{"compound": "ordered In₀.₇₅Ga₀.₂₅S", "space_group": "I4̄2m", "method": "PET-OMat-S (machine-learned potential)", "mean atomic volume [Å^3/atom]": 25}
{"compound": "caesium iodide", "space_group": "Fm3̄m", "method": "DFT (LDA)", "mean atomic volume [Å^3/atom]": 52, "lab value": "CsI (Pm-3m): volume = 47.62 Å³/atom (diffraction)"}
{"compound": "CrCo3Si4", "space_group": "R3", "method": "PET-OMat-S (machine-learned potential)", "mean atomic volume [Å^3/atom]": 11}
{"compound": "1T-stannic selenide", "space_group": "P3̄m1", "system": "+1% uniaxial strain along [1-100]", "method": "PBE+D3", "mean atomic volume [Å^3/atom]": 27, "lab value": "unstrained SnSe2 (P-3m1): volume = 25.64 Å³/atom (diffraction)"}
{"compound": "Ta2O5", "space_group": "I4/mmm", "system": "at 7.5 GPa", "method": "DFT (PBE)", "mean atomic volume [Å^3/atom]": 18, "lab value": "Ta2O5 (Pmmm) at ambient pressure: volume = 12.73 Å³/atom (diffraction)"}
{"compound": "Co₂Pd₃Ni₃Ge₈", "space_group": "Pm", "method": "SevenNet-0 (machine-learned potential)", "mean atomic volume [Å^3/atom]": 15}
{"compound": "Zn₂MnSi", "space_group": "Fm3̄m", "system": "at 12 GPa", "method": "PET-OMat-S (machine-learned potential)", "mean atomic volume [Å^3/atom]": 12}
{"compound": "GdCu₉Sn₄", "space_group": "I4/mcm", "method": "PBE+U", "mean atomic volume [Å^3/atom]": 17}
{"compound": "ordered Zr₀.₅Ti₀.₅Cu", "space_group": "P4mm", "system": "-0.5% biaxial strain in the (001) plane", "method": "MACE-MPA-0 (machine-learned potential)", "mean atomic volume [Å^3/atom]": 16}
{"compound": "Ni₄PdCuSn₂", "space_group": "R3̄m", "method": "PET-OMat-S (machine-learned potential)", "mean atomic volume [Å^3/atom]": 14}
{"compound": "LaBi₂", "space_group": "Cmce", "method": "LAK", "mean atomic volume [Å^3/atom]": 36}
{"compound": "ordered GeS₀.₄Se₀.₆", "space_group": "Immm", "system": "at 1 GPa", "method": "MACE-MPA-0 (machine-learned potential)", "mean atomic volume [Å^3/atom]": 21}